Crystal & Space group & Case & Functional & Remark & Result & lab value \\
\hline
lanthanum scandium oxide (LaScO3) & P-3m1, No. 164 & - & MACE-MPA-0 (machine-learned potential) & - & lowest optical phonon at the zone centre (negative if imaginary) 59.00 cm⁻¹ & - \\
zirconium titanium silicide ZrTiSi2 & Pmmm, No. 47 & - & MACE-MPA-0 (machine-learned potential) & - & volume 17 Å³ per atom & - \\
Ta2GeTe & Imm2, No. 44 & +3% (010) biaxial strain & CHGNet 0.3.0 (machine-learned potential) & doubtful: it relaxed to a cell whose proportions differ from the given one's by over 8% & energy relative to the unstrained cell 12.02 meV/atom; mean in-plane stress, positive in tension 3.022 GPa & - \\
mercury zinc telluride HgZn3Te4 & P3m1, No. 156 & - & r2SCAN meta-GGA & without LO-TO splitting & top optical phonon 190 cm⁻¹ & - \\
gallium aluminum arsenide GaAlAs2 & P3m1, No. 156 & - & DFT-LDA & - & volume 22 Å³ per atom & - \\
InBiSb4Te9 & - & ultrathin sheet & DFT (PBE) & doubtful: the k-points may have missed a band edge, or a crossing of bands & ionization potential 4.8 eV & - \\
ferroelectric lithium metatantalate & - & +1.2% (0001) biaxial strain & DFT (PBE) & - & strain normal to the (0001) plane -0.689 % & - \\
TiWCN & R3m, No. 160 & - & DFT (PBEsol) & - & volume 10 Å³ per atom & - \\
Mg3GaAlO6 & R3m & - & MACE-MPA-0 (machine-learned potential) & without LO-TO splitting & top optical phonon 648 cm⁻¹ & - \\
Cu2ZnSnSe4 & I-42m & -1.5% biaxial strain in the (100) plane & PBE+D3 & - & energy relative to the unstrained cell 2.144 meV/atom; mean in-plane stress, positive in tension -1.068 GPa & - \\
intermetallic Mg4CrZn9 & C2/m, No. 12 & - & DFT (PBE) & - & net moment 0.0 μB per atom & - \\
YSc4N5 & I4/m & - & DFT-LDA & - & volume 12 Å³ per atom & - \\
TiZr2GeO8 & Cm, No. 8 & -2.4% (010) biaxial strain & r2SCAN meta-GGA & - & computed band gap 3.6 eV & - \\
lanthanum lutetium oxide (LaLuO3) & P3m1, No. 156 & +1.6% (0001) biaxial strain & DFT (PBEsol) & - & strain normal to the (0001) plane -1.848 % & - \\
Sb4S3Te3 & C2/m, No. 12 & - & DFT-LDA & - & computed band gap 0.0 eV & - \\
intermetallic CoNiCuIn & F-43m, No. 216 & - & DFT (PBEsol) & - & density of states within about 0.2 eV of the Fermi level 1.421 states/eV per atom; mean Fermi velocity 2.073 10⁵ m/s; spin polarisation near the Fermi level -68.84 %; largest spin moment on one atom 1.122 μB & - \\
MoNbS2Se2 & P3m1, No. 156 & +0.8% (0001) biaxial strain & DFT (PBEsol) & - & density of states within about 0.2 eV of the Fermi level 0.477 states/eV per atom & - \\
Cs2SnI6 & Fm-3m & - & DFT (PBEsol) & - & volume 43 Å³ per atom & volume = 43.67 Å³/atom (293 K, diffraction) \\
ScMg2SbO2 & I4/mmm, No. 139 & under 4 GPa pressure & DFT (PBE) & - & computed band gap 0.0 eV & - \\
GaB3N3P & P-6m2, No. 187 & - & rev-vdW-DF2 & - & energy of formation 1.4 eV per atom & - \\
FeCoB2 & Pmc21 & -1.2% biaxial strain in the (001) plane & DFT (PBEsol) & - & volume 8 Å³ per atom & - \\
ScHf2TaO8 & I-4 & - & SCAN & - & mean electron mass 1.74 electron masses & - \\
8H-carborundum & - & uniaxial [0001] strain of -4.5%, laterally clamped & GFN1-xTB (tight binding) & - & computed band gap 2.0 eV & unstrained SiC (8H, P63mc): band gap = 2.86 eV (indirect, exciton gap) \\
K2TaSbO6 & P4/mmm & - & r2SCAN meta-GGA & - & computed band gap 1.3 eV & - \\